First-principles data

crystal, space group, case, theory, remark, result, measured
normal spinel Al2MgO4, -, structure relaxed at the r²SCAN level, r²SCAN0, -, theoretical band-gap energy 8.4 eV, -
PtCu3, Pm-3m, -, DFT-LDA, -, cell volume per atom 12 Å³ per atom, -
orpiment (As2S3), -, -, HSE06+D3, -, Debye temperature (ΘD) 261 K, "As2S3 (amorphous): Debye temperature 450 K (calorimetric, glass, from Cp-T curves up to Tg, ±50 K, heat capacity curves)"
KCl, -, -, PBE+D3, -, isotropic shear modulus 10.1 GPa; isotropic Young's modulus 25.7 GPa; ν_iso 0.274; C11 46.1 GPa; C12 5.3 GPa; C13 5.3 GPa, "shear modulus 9.46 GPa (rock salt, 298 K, Hill average from single-crystal elastic constants, ultrasonic pulse), Young's modulus 24 GPa (single crystal, 298 K, forged), Poisson's ratio 0.279 (295 K, Voigt-Reuss-Hill average of measured elastic constants), C11 40.5 GPa (B1, single crystal, 298 K, adiabatic), C12 6.9 GPa (295 K)"
europium iron garnet (Fe5Eu3O12), -, -, revPBE, -, a-axis length 12.671 Å, a = 12.498 Å (garnet)
YbKSiS4, P21, -, SCAN, -, spin moment at the Yb site 0.71 Bohr magnetons, -
In3Gd, Pm-3m, -, RPBE, -, spin moment at the Gd site 7.04 Bohr magnetons, -
Ca4LaO(BO3)3, Cm, -, revPBE, -, cell volume per atom 14 Å³ per atom, volume 13.01 Å³/atom (diffraction)
B1 CdO, -, -, optB88-vdW, "the same as its TO mode, since it is a metal in this method", LO phonon frequency at Γ 247 cm⁻¹, "zone-centre LO phonon 65.5 meV, or 528 cm⁻¹"
orthorhombic ZnSiN2, -, -, revPBE, -, heat of formation -0.6 eV per atom, -
V2Ag4O7, Pbca, -, DFT (r2SCAN), -, cell volume per atom 14 Å³ per atom, -
CdCl2, R-3m, -, rVV10, -, a-axis length 3.894 Å; lattice constant c 17.291 Å, "a = 3.844, c = 17.489 Å (C19)"